Calculated properties

Task: estimate the r2SCAN result for Ag2Cl6Pd in P-31m, #162.
Answer: enthalpy of formation -0.60 eV per atom

Q: What does r2SCAN give for MoPd6Zr in I41/amd, #141 (remark: the magnetic order is undecided)?
A: The maximum atomic magnetic moment μ_max is 0.33 μ_B, the magnetic polarization J is 0.00 T, the absolute value of the spin polarization at EF is 0.0 % and the energy by which FM order is favored over the best competing order is -3 meV per magnetic atom.

Task: estimate the PBE result for BBeTa in P63/mmc, #194.
Answer: calculated density 11.14 g cm⁻³, ΔE vs. competing phases 16 meV per atom, atomization energy per atom 6.71 eV per atom and DOS at the Fermi level 0.09 per eV per atom

Q: What does r2SCAN+U give for CdFeSc4O8 in F-43m?
A: The cell volume per atom is 12.6 Å³ per atom.

Task: estimate the r2SCAN result for pyrite-type magnesium ditelluride (gap: HSE06, wavelength: 500, thickness: 500).
Answer: theoretical Kane energy EP of the lowest direct interband transition 0.00 eV

Q: What does r2SCAN+rVV10 give for OTeZr in Cmcm, #63?
A: The cell volume per atom is 20.9 Å³ per atom.

Q: What does HSE06 give for CuKS in Pnma, #62?
A: The theoretical VBM–CBM gap is 2.92 eV.

Task: estimate the G₀W₀@r2SCAN result for Na4O12Si3Zr2 in R-3c, #167.
Answer: theoretical minimum direct gap minus fundamental gap from G0W0, excluding exciton binding 0.00 eV

Task: estimate the r2SCAN result for GdNi2Ge2 in I4/mmm.
Answer: modulus of elasticity in shear 50.6 GPa and modulus of elasticity in tension 134 GPa

Task: estimate the r2SCAN result for CoH8K in I-4m2, #119.
Answer: theoretical VBM–CBM gap 4.00 eV

Q: What does r2SCAN+rVV10 give for KLi3S2 in Pmn21?
A: The enthalpy of formation is -1.37 eV per atom.

Measurements on HoFeO3 (Pnma) find a density of 7.956 g/cm³ (single crystal, X-ray density, X-ray diffraction).
Q: What does r2SCAN+U give for holmium orthoferrite in Pnma, #62?
A: The calculated density is 8.01 g cm⁻³ and the ΔE vs. competing phases is -20 meV per atom.

Task: estimate the r2SCAN+rVV10 result for CCs4O3Pt in P-6m2, #187.
Answer: enthalpy of formation -1.29 eV per atom

Q: What does r2SCAN+D4 give for C8H6O4S2 in P-1, #2?
A: The enthalpy of formation is -0.41 eV per atom.

Task: estimate the r2SCAN+U result for I6MnTh in P-31c, #163.
Answer: enthalpy of formation -1.21 eV per atom

Q: What does PBE give for Li3Rh5Ir4 in Imm2?
A: The enthalpy of formation is -0.17 eV per atom.

Q: What does a learned potential, which relaxed it where DFT didn't give for Bi2Li8O7 in C2/m, #12?
A: The MLIP equilibrium volume V0 is 11.71 Å³ per atom, the formation energy E_f from a purely MLIP-based relaxation is -1.804 eV per atom and the ML-potential energy above competing phases at the potential's own optimised structure is 67 meV per atom.

Q: What does r2SCAN give for Ag2Fe4S5Se2 in C2, #5?
A: The theoretical direct band gap is 0.85 eV.

Q: What does r2SCAN give for Al4Lu3O12Y in Pm, #6?
A: The calculated density is 7.60 g cm⁻³, the ΔE vs. competing phases is 9 meV per atom and the atomization energy per atom is 6.89 eV per atom.

Task: estimate the r2SCAN result for CoSi2Th in Cmcm, #63.
Answer: net magnetization 0.00 μ_B/atom

Experiment gives AlHSiO4 (phase Egg, P21/c) a density of 3.84 g/cm³.
Q: What does PBE give for AlHSiO4 in P2/m?
A: The calculated density is 3.81 g cm⁻³, the ΔE vs. competing phases is 169 meV per atom and the atomization energy per atom is 5.58 eV per atom.

Task: estimate the r2SCAN+rVV10 result for rubidium nickel tribromide in P63/mmc, #194.
Answer: maximum atomic magnetic moment μ_max 1.53 μ_B, magnetic polarization J 0.00 T and energy by which FM order is favored over the best competing order -14 meV per magnetic atom

Q: What does PBE give for Fe3O6Sc in R3, #146?
A: The calculated density is 4.84 g cm⁻³, the ΔE vs. competing phases is 52 meV per atom and the atomization energy per atom is 5.55 eV per atom.

Task: estimate the PBE result for ErIr2Si in R-3m, #166.
Answer: enthalpy of formation -0.98 eV per atom

Task: estimate the HSE06 under pressure (with r2SCAN+rVV10's cells and pressures) result for IK3Na2Se4 in P63/mmc, #194.
Answer: HSE06 band gap volume deformation potential -0.02 eV and volume deformation potential aV of the smallest direct HSE06 gap -0.02 eV

Q: What does HSEsol give for Ba2Al6S11 in P1?
A: The net magnetization is 0.00 μ_B/atom.

Q: What does r2SCAN give for AgBaTe3Y in Cmcm, #63?
A: The bulk modulus B is 38 GPa.

Q: What does r2SCAN+U give for CoF6Mg in R-3, #148 (metal: Li, role: cathode)?
A: The mean discharge potential against lithium with a lower cut-off of 1.5 V is 4.19 V, the capacity for lithium uptake on discharge to 1.5 V is 544 mAh/g and the volume change on Li uptake down to 1.5 V is 20 %.

In the lab, BiCuS2 (Pnma) shows a volume of 21.81 Å³/atom (diffraction).
Q: What does r2SCAN+D3 give for BiCuS2 in Pnma?
A: The cell volume per atom is 21.5 Å³ per atom.

Q: What does LAK give for CsNa2P in P-6m2?
A: The calculated density is 2.54 g cm⁻³, the ΔE vs. competing phases is 113 meV per atom and the DOS at the Fermi level is 0.07 per eV per atom.

Measurements on Cs2AgInCl6 (Fm-3m) find a volume of 28.68 Å³/atom (213 K, diffraction).
Q: What does r2SCAN+rVV10 give for elpasolite cesium silver indium chloride?
A: The cell volume per atom is 28.3 Å³ per atom.

Task: estimate the r2SCAN with spin-orbit coupling result for BiKO2 in C2/c, #15.
Answer: valence-band-edge spin splitting calculated with r²SCAN 0.000 meV, Rashba parameter at the VBM (r2SCAN) 0.00 eV Å, r2SCAN spin splitting at the conduction band minimum 0.000 meV, r²SCAN conduction-band-edge Rashba constant 0.00 eV Å and valley splitting at the valence band maximum (r2SCAN) 0.000 meV